Q: What does r²SCAN+rVV10 give for RhCuF6 in C2/m (C2/m order with 100% unlike pairs)?
A: The volume is 12 Å³/atom.

Task: estimate the vdW-DF2 result for HfW<sub>2</sub>S<sub>8</sub> in P-3m1.
Answer: volume 28 Å³/atom

Task: estimate the r²SCAN result for CoCuSb in F-43m.
Answer: volume 17 Å³/atom

Q: What does SevenNet-0 (machine-learned potential) give for calcium difluoride in P6<sub>3</sub>/mmc?
A: The volume is 13 Å³/atom.
When CaF2 (Fm-3m) is measured, the volume is 13.59 Å³/atom (diffraction).

Q: What does PET-OMat-S (machine-learned potential) give for hexagonal zinc monosulfide (started as wurtzite)?
A: The volume is 20 Å³/atom.
Measurements on it find a volume of 19.81 Å³/atom (diffraction).

Task: estimate the N12 result for AgCu<sub>2</sub>S<sub>2</sub>O<sub>10</sub> in C2/m (at 7.5 GPa) (remark: doubtful: a label or description may not fit the structure that was computed).
Answer: volume 11 Å³/atom

Task: estimate the LDA result for rock-salt YN in Fm-3m.
Answer: volume 14 Å³/atom
Experiment gives it a volume of 14.65 Å³/atom (diffraction).

Task: estimate the r²SCAN+D4 result for Ag<sub>2</sub>Cu<sub>5</sub> in R-3m.
Answer: volume 13 Å³/atom